Calculated properties

PET-MAD-S 1.6 (machine-learned potential) predicts that the yttrium vanadium copper silicide YVCu2Si4 [P4mm] (remark: without LO-TO splitting) has an ω_max(Γ) of 357 cm⁻¹. DFT-PBEsol predicts that the Mn-Fe-Ni compound MnFe2Ni9 [P-3m1] (biaxially strained by -1.5% in the (0001) plane) has a DOS within ~0.4 eV of E_F of 0.846 states/eV per atom, a spin polarization near the Fermi level of -31.42 %, a largest atomic spin magnetic moment of 3.119 Bohr magnetons, a total energy per atom referenced to zero strain of 7.313 meV/atom and a direction-averaged in-plane stress σ_ip (positive for tension) of -7.654 GPa. DFT-PBE predicts that the iron cobalt nickel boride FeCoNi2B2 [Fmm2] has a net magnetic moment μ of 0.54 μ_B/atom. DFT-PBEsol gives Ga2NAs [P3m1] an average volume per atom of 16.6 A^3/atom. MACE-MPA-0 (machine-learned potential) gives Cd2SSe [P3m1] an average volume per atom of 28.2 A^3/atom. DFT (LDA) predicts that the La-Ni-Al-Ga compound La2Ni8AlGa [P-6m2] (remark: doubtful: the average over energy may be far from the value at the Fermi level itself, and can even change the other way) has a DOS within ~0.4 eV of E_F of 0.633 states/eV per atom. DFT (LDA) predicts that a sheet of GeSb2Te4 has an ionization energy of 5.00 eV. DFT-PBE gives cubic HgTe [F-43m] (+0.8% uniaxial strain parallel to [110]) a total energy per atom referenced to zero strain of 0.240 meV/atom and a uniaxial tensile stress (negative in compression) of 0.276 GPa. DFT-PBEsol gives Mn2ReCSn [P4/mmm] (biaxially strained by +1% in the (001) plane) a lattice constant a of 3.939 angstrom, a c-axis length of 4.064 angstrom, a density of 11.24 g/cm3, an average nearest-neighbour interatomic distance of 2.145 angstrom, a shortest Mn–neighbor distance in the first coordination shell of 1.969 angstrom and a distance from Mn to its farthest first-shell neighbor of 1.969 angstrom. PBE0 predicts that the yttrium lutetium aluminum oxide YLuAl2O6 [P-3m1] has a calculated bandgap energy of 6.21 eV. PW91 gives the hafnium tantalum niobium carbide HfTaNbC3 [P-3m1] (P-3m1 configuration, 33% heteroatomic pairs) a DOS within ~0.4 eV of E_F of 0.307 states/eV per atom. revPBE predicts that the niobium vanadium silicide Nb2VSi6 [C222] has an average volume per atom of 14.3 A^3/atom. DFT-PBEsol gives Ti2V2Si3Ge [Pmm2] a lattice constant a of 3.463 angstrom, a unit-cell edge length b of 4.276 angstrom, a c-axis length of 7.410 angstrom, a density of 5.364 g/cm3, an average nearest-neighbour interatomic distance of 2.499 angstrom and a shortest Ti–neighbor distance in the first coordination shell of 2.536 angstrom. MACE-MPA-0 (machine-learned potential) gives the Fe-Co-Pd-Ni compound Fe7CoPdNi5 [P4mm] an enthalpy of formation of -0.02 eV/atom. DFT-PBEsol predicts that CuAu-ordered InGaSb2 (-1.2% uniaxial strain parallel to [100]) has an average volume per atom of 31.4 A^3/atom. DFT-PBEsol gives cuprite Cu2O (under uniaxial strain of +4.5% in the [110] direction, other dimensions fixed) an average nearest-neighbour interatomic distance of 1.867 angstrom, a shortest Cu–neighbor distance in the first coordination shell of 1.865 angstrom and a distance from Cu to its farthest first-shell neighbor of 1.871 angstrom. DFT-PBEsol predicts that epsilon-FeSi [P213] has a density of 6.541 g/cm3, an average nearest-neighbour interatomic distance of 2.256 angstrom, a lattice constant a of 4.401 angstrom and a ⟨d⟩ from the Fe site to its 13 NNs of 2.517 angstrom. Experiment gives FeSi (P213) a density of 6.18 g/cm³ (fersilicite, calculated from unit cell, X-ray density) and a = 4.483 Å. revPBE gives the strontium hafnium bismuth antimonide SrHfBi2Sb4 [P4/mmm] (remark: doubtful: the k-mesh, or the interpolation on it, may be too coarse) a DOS at the Fermi level of 0.723 states/eV per atom. DFT (r2SCAN) gives Mg3O2Se [P-3m1] an enthalpy of formation of -2.15 eV/atom. DFT-PBEsol gives the calcium germanide CaGe2 [I4/mmm] a DOS within ~0.2 eV of E_F of 0.420 states/eV per atom, an avg. Fermi velocity v_F of 8.984 10⁵ m/s and an energy relative to the P63mc phase of 158.2 meV/atom. SevenNet-0 (machine-learned potential) gives LaScAl2O6 [P-3m1] an average volume per atom of 12.0 A^3/atom. DFT-PBE predicts that zinc blende SiGe has a shear modulus (VRH average) of 56.19 GPa, a Hill-averaged Young's modulus of 134.5 GPa, an elastic stiffness constant C11 of 130.6 GPa, an elastic stiffness constant C12 of 45.64 GPa and an elastic stiffness constant C44 of 67.79 GPa. PET-OMAD-S (machine-learned potential) gives Pb3Ge2Sn [P3m1] a shear modulus (VRH average) of 11.57 GPa, a Hill-averaged Young's modulus of 31.45 GPa, an elastic stiffness constant C11 of 52.22 GPa, an elastic stiffness constant C12 of 28.23 GPa, an elastic stiffness constant C13 of 27.98 GPa and an elastic stiffness constant C33 of 63.32 GPa. PBEsol+D3 gives SnGeSi2O8 [P321] (P321 configuration, 100% heteroatomic pairs) (remark: doubtful: it includes the strain energy of another functional's geometry) a ΔE vs. P3 order of 0.140 meV/atom. DFT-PBEsol gives KIF4 [I4/mcm] (remark: without LO-TO splitting) an ω_max(Γ) of 498 cm⁻¹. PET-OMat-S (machine-learned potential) gives the gold copper antimonide Au3Cu3Sb2 [Pmm2] (remark: without LO-TO splitting) an ω_max(Γ) of 201 cm⁻¹. PBE+D3(BJ) gives TiCl4 [P2/c] a density of 2.541 g/cm3, an average nearest-neighbour interatomic distance of 2.256 angstrom, a lattice constant a of 6.107 angstrom, a unit-cell edge length b of 7.216 angstrom, a c-axis length of 5.911 angstrom and a conventional unit-cell parameter β of 107.8 degrees. Measurements on TiCl4 (P21/c) find a density of 2.06 g/cm³ (solid state). MACE-MPA-0 (machine-learned potential) predicts that Ge3Si3N8 [C2] has a lowest Γ-point phonon frequency excluding acoustic modes (imaginary reported as negative) of 173.6 cm⁻¹. HSEsol gives the copper fluoride CuF2 [Pbca] (+0.5% uniaxial strain parallel to [100]) a calculated direct band gap of 4.814 eV and a largest atomic spin magnetic moment of 0.807 Bohr magnetons. Measurements on CuF2 (P21/c) find an ordered moment of 0.75 μB (for Cu, at 1.9 K, by neutron diffraction, on a powder). DFT-PBEsol predicts that the Ir-Ni-Cu-Al compound Ir2NiCuAl4 [Cmmm] has a distance from Al to its farthest first-shell neighbor of 3.059 angstrom. rVV10 gives the tin carbide SnC [P3m1] a calculated bandgap energy of 0.00 eV. DFT-PBEsol gives the hafnium nickel silicide HfNiSi4 [P2/c] (pressure: 9 GPa) a DOS within ~0.4 eV of E_F of 0.376 states/eV per atom.